- CaAlO2 (calcium aluminum oxide) (space group Pc, no. 7): DFT (r2SCAN) atomic volume 12.6 Å3/atom
- Na2Sn3S4 (sodium tin sulfide) (space group R-3m, no. 166), (01-11) surface plane: r2SCAN+rVV10 (remark: perhaps lowered by a distortion) specific surface energy 0.11 J/m²
- (021)-oriented intermetallic Mn2PdPt surface (space group Cmmm, no. 65): DFT (r2SCAN) specific surface energy 1.67 J/m²
- NiGaSe2 (nickel gallium selenide) (space group I-42d, no. 122): rev-vdW-DF2 (remark: the magnetic order is undecided) magnetic moment per atom 0.12 μ_B/atom
- NaCu3MnTeO6 (space group C2, no. 5): r2SCAN+U shear modulus μ 35 GPa, modulus of elasticity in tension 95 GPa
- Ni2MnO4 (nickel manganese oxide) (space group P-1, no. 2): r2SCAN+U magnetic moment per atom 0.71 μ_B/atom
- YBeBO4 (space group I-4, no. 82): DFT (r2SCAN) incompressibility 175 GPa
- tetragonal Ruddlesden–Popper La4310: DFT (r2SCAN) atomic volume 12.1 Å3/atom; vs expt.: La4Ni3O10 (Cmce): volume 12.16 Å³/atom (diffraction)
- (310)-oriented nickel monophosphide surface (space group Cmc2_1, no. 36), treated as non-magnetic: DFT (r2SCAN) specific surface energy 0.94 J/m²
- intermetallic ZrTiZn4 (space group F-43m, no. 216): DFT (r2SCAN) ΔH_f -0.34 eV atom⁻¹
- SrBiRuO6 (strontium bismuth ruthenium oxide) (space group P312, no. 149): DFT (r2SCAN) incompressibility 92 GPa
- Ba2SrFeN3 (space group P-3): DFT (r2SCAN) ΔH_f -0.75 eV atom⁻¹